Calculated properties

orthorhombic Mn2Fe3 (space group Immm), (001)-oriented surface, film 12.5 angstroms in thickness
functional: PBE
remark: doubtful
workfunction: 4.27 eV

BaTiO3 (space group Pm), neutral O vacancy (next to 1 Ti), 30-atom cell, from the pure elements
functional: MACE-MPA-0 (machine-learned potential)
defect formation energy: 4.86 eV

chalcopyrite CuGaSe2 (space group I-42d), (110)-oriented surface, film 6.0 angstroms in thickness
functional: PBE+D3
surface energy γ: 0.58 J/m^2

orthorhombic Sb2Se3 (space group Pnma), 2D form, thickness of 2 layers
functional: vdW-DF-cx
ionization potential (IP): 5.08 eV
measured: Sb2Se3 (orthorhombic, Pbnm setting, Pnma): ionisation energy = 5.13 eV ((100) face, XPS valence band edge and secondary electron cut-off)